orthorhombic CrI2: theory against experiment

Volume: calculated: PET-OMat-S+D3(BJ) (machine-learned potential) 31.82 Å³/atom; HSE06+D3 34.81 Å³/atom; PBE+D3(BJ) 31.36 Å³/atom; r2SCAN+rVV10 33.36 Å³/atom; rVV10 33.56 Å³/atom; r2SCAN+U+rVV10 33.69 Å³/atom; r2SCAN+D3(BJ) 33.46 Å³/atom | lab: 33.43 Å³/atom (diffraction)
Formation energy: calculated: r2SCAN+rVV10 -0.593 eV/atom; PBE+D3(BJ) -0.612 eV/atom; r2SCAN+U+rVV10 -0.57 eV/atom; PET-OMat-S+D3(BJ) (machine-learned potential) -0.605 eV/atom | lab: -159 kJ/mol, or -0.549 eV/atom (formation enthalpy, orthorhombic)